Computed values

formula; symmetry; system; theory; remark; result; experimental value
In2 Pt3 W1; P4/mmm, tetragonal; on the lattice of WNi3In2; LDA; -; DOS within ~0.2 eV of EF 0.528 states/eV per atom; -
VMnSi2; F-43m; -; rSCAN; doubtful; "DOS within ~0.2 eV of EF 0.624 states/eV per atom; avg. Fermi velocity vF 3.521 10⁵ m/s; spin polarization near the Fermi level 44.77 %; largest local spin magnetic moment μ_spin 2.569 μ_B"; -
P1 Pd2 Sn1 Sr1; I4mm, tetragonal; -; r2SCAN; -; DOS within ~0.2 eV of EF 0.414 states/eV per atom; -
Al2 C3 Ta1; P-3m1, trigonal; on the lattice of Zr2TaC3; WC; -; DOS within ~0.2 eV of EF 0.307 states/eV per atom; -
Al1 In1 O3; Pm-3m, cubic; -; AM05; -; DOS within ~0.2 eV of EF 0.280 states/eV per atom; -
Ba1 Cr1 F6; R-3m, rhombohedral; at 4 GPa; SOGGA11; -; "DOS within ~0.2 eV of EF 0.992 states/eV per atom; spin polarization near the Fermi level 100 %; largest local spin magnetic moment μ_spin 1.926 μ_B"; -
Ag4 As1 Cu1 Ga1; P4/mmm, tetragonal; on the lattice of Pd4CuGaAs; r²SCAN-L; -; DOS within ~0.2 eV of EF 0.308 states/eV per atom; -
Ta2Rh; I4/mcm; on the lattice of Ta2Co; HSE06; -; DOS within ~0.2 eV of EF 0.467 states/eV per atom; -
Mg2PtAg; Cmmm; -; r²SCAN+SOC; doubtful; "DOS within ~0.2 eV of EF 0.290 states/eV per atom; avg. Fermi velocity vF 9.435 10⁵ m/s"; -
Mn2 Nb1 Ta1; P4/mmm, tetragonal; on the lattice of HfNbMn2; r²SCAN+rVV10; -; DOS within ~0.2 eV of EF 0.265 states/eV per atom; -
Al3 As1 In1 N3; P3m1, trigonal; -; PBEsol; -; DOS within ~0.2 eV of EF 0.125 states/eV per atom; -
bcc indium metal; -; -; r2SCAN; -; "DOS within ~0.2 eV of EF 0.444 states/eV per atom; avg. Fermi velocity vF 15.91 10⁵ m/s; direction-averaged ωp 10.79 eV; direction-averaged resistivity scaling figure of merit (ρ0λ) 6.900 10⁻¹⁶ Ω m²"; In (I4/mmm): plasma energy 10.9 eV (unrestricted Drude plus two-Lorentz fit)
Al1 Mo5 Nb1 Pt1; Pmm2, orthorhombic; -; optB88-vdW; -; DOS within ~0.2 eV of EF 0.917 states/eV per atom; -
Zr3In; P63/mmc; -; HSE12s; -; "DOS within ~0.2 eV of EF 0.681 states/eV per atom; arithmetic mean of the Voigt and Reuss shear moduli 49.72 GPa; polycrystalline Young's modulus (Hill) 128.4 GPa; elastic constant C11 162.7 GPa; elastic constant C12 80.42 GPa; elastic constant C13 58.17 GPa"; -
Ga5 Hf1 Ti2; I4mm, tetragonal; on the lattice of Sc2HfGa5; LDA; -; DOS within ~0.2 eV of EF 0.590 states/eV per atom; -
Ba1 Ge1 Sr1 Zn1; Amm2, orthorhombic; -; LDA; -; "DOS within ~0.2 eV of EF 0.656 states/eV per atom; avg. Fermi velocity vF 2.306 10⁵ m/s"; -
HfTiLi; P4/nmm; -; PBEsol; -; "DOS within ~0.2 eV of EF 1.048 states/eV per atom; arithmetic mean of the Voigt and Reuss shear moduli 21.81 GPa; polycrystalline Young's modulus (Hill) 54.97 GPa; elastic constant C11 92.00 GPa; elastic constant C12 48.33 GPa; elastic constant C13 29.58 GPa"; -
Ru2 V1 Zn1; Fm-3m, cubic; at 10 GPa; HSE06; -; "DOS within ~0.2 eV of EF 0.616 states/eV per atom; avg. Fermi velocity vF 4.529 10⁵ m/s"; -
Au2 Pt1; I4/mmm, tetragonal; -; SCAN; -; "DOS within ~0.2 eV of EF 0.383 states/eV per atom; avg. Fermi velocity vF 8.997 10⁵ m/s"; -
BaLaSn2Ge2; P-3m1; -; PBEsol; -; "DOS within ~0.2 eV of EF 0.497 states/eV per atom; elastic constant C11 62.14 GPa; elastic constant C12 66.96 GPa; elastic constant C13 34.91 GPa; elastic constant C33 59.64 GPa; elastic constant C44 34.57 GPa"; -
As1 Ge4 P3; I4mm, tetragonal; -; r2SCAN; -; DOS within ~0.2 eV of EF 0.200 states/eV per atom; -
B2 ruthenium monosilicide; -; -1.2% uniaxial strain along [111]; LDA; -; DOS within ~0.2 eV of EF 0.112 states/eV per atom; -
Cu6 Ta1 Ti2; P6/mmm, hexagonal; -; MS2; -; DOS within ~0.2 eV of EF 0.471 states/eV per atom; -
Ca1 Cu1 Y1 Zn1; F-43m, cubic; -; HSE06; -; "DOS within ~0.2 eV of EF 0.543 states/eV per atom; avg. Fermi velocity vF 5.714 10⁵ m/s; arithmetic mean of the Voigt and Reuss shear moduli 27.12 GPa; polycrystalline Young's modulus (Hill) 68.71 GPa; elastic constant C11 78.30 GPa; elastic constant C12 34.46 GPa"; -